* Zr3GaC4 in Pm-3m: r2SCAN atomic volume 12.7 A^3/atom
* MgMnGe in P4/nmm: r2SCAN atomic volume 17.5 A^3/atom [expt.: volume = 17.21 Å³/atom (diffraction)]